Simulation summary

r2SCAN+rVV10 predicts that AlPSe4 (space group I-4) (on the lattice of AlPS4) has a computed minimum direct band gap of 1.661 eV.
DFT (PBEsol) predicts that CuPtMoTi (space group #47) has a density of states within about 0.2 eV of the Fermi energy of 0.756 states/eV per atom, a Fermi-surface average of v_F of 3.870 10⁵ m/s, a modulus of rigidity (Hill average) of 84.14 GPa, an E_VRH of 223.8 GPa, an isotropically averaged Drude plasma energy of 5.540 eV and a directionally averaged resistivity–mean free path product of 8.168 10⁻¹⁶ Ω m².
DFT (PBEsol) gives Au4Pd4Ge (space group #139) (remark: without LO-TO splitting) a highest optical phonon frequency at Γ of 185 cm-1.
GFN1-xTB (tight binding) gives 3R-WS2 (space group R3m) (remark: doubtful: it relaxed to a cell whose proportions differ from the given one's by over 8%; without LO-TO splitting) a highest optical phonon frequency at Γ of 445 cm-1. As measured, WS2 (P63/mmc) has a highest zone-centre phonon of 438 cm⁻¹ (at 300 K, by infrared reflectance, on a pressed pellet).